According to r2SCAN meta-GGA, Y<sub>4</sub>Si<sub>3</sub>H<sub>4</sub>Br<sub>4</sub>F<sub>10</sub> (space group P-1) has a volume per atom of 18.1 Å³/atom.
According to r2SCAN meta-GGA, ZrNb5 (space group P4/mmm) has a volume per atom of 18.9 Å³/atom.
At the r2SCAN meta-GGA level, Sn<sub>2</sub>OIF (space group Ama2) shows a volume per atom of 23.2 Å³/atom.
At the r²SCAN+rVV10 level, Rb<sub>7</sub>Na<sub>3</sub>Er<sub>4</sub>(IO<sub>3</sub>)F<sub>21</sub> (space group R3m) shows a volume per atom of 16.9 Å³/atom.
According to r2SCAN meta-GGA, NaInTe2 (space group I-42d) has a volume per atom of 38.4 Å³/atom. In the lab, NaInTe2 (I4/mcm) shows a volume of 31.53 Å³/atom (diffraction).
At the r2SCAN meta-GGA level, BaAgCuSiSe<sub>4</sub> (space group Cc) shows a volume per atom of 25.9 Å³/atom.
At the DFT (PBEsol) level, Mg<sub>5</sub>Al<sub>14</sub>Si<sub>5</sub>P<sub>24</sub> (space group P1) shows a volume per atom of 20.6 Å³/atom.
According to r2SCAN meta-GGA, Ti<sub>7</sub>Cd<sub>3</sub>C<sub>4</sub> (space group R-3m) has a volume per atom of 14.2 Å³/atom.
At the r2SCAN meta-GGA level, copper indium disulfide (space group P2/m) shows a volume per atom of 22.0 Å³/atom. In experiments on CuInS2 (I-42d), the volume is 21.22 Å³/atom (diffraction).
According to HSE06 hybrid DFT, TiSi2O6 (space group C2/c) has a volume per atom of 11.7 Å³/atom.
At the HSE06 hybrid DFT level, LaYBeSiO<sub>6</sub> (space group P4/nmm) shows a volume per atom of 9.7 Å³/atom.
At the DFT (PBEsol) level, Pt<sub>3</sub>Cu<sub>2</sub>Al<sub>2</sub> (space group I4/mmm) shows a volume per atom of 13.5 Å³/atom.
At the r²SCAN+rVV10 level, Na3TlF6 (space group R3) shows a volume per atom of 13.9 Å³/atom.
According to r²SCAN+rVV10, Li<sub>3</sub>ScTiV<sub>3</sub>Co<sub>5</sub>Ge<sub>5</sub> (space group P1) has a volume per atom of 12.6 Å³/atom.
At the r²SCAN+rVV10 level, RbKMoO<sub>4</sub> (space group C2/m) shows a volume per atom of 18.5 Å³/atom.
According to r2SCAN meta-GGA, Ti<sub>3</sub>B<sub>4</sub>C (space group P6<sub>3</sub>/mmc) has a volume per atom of 8.9 Å³/atom.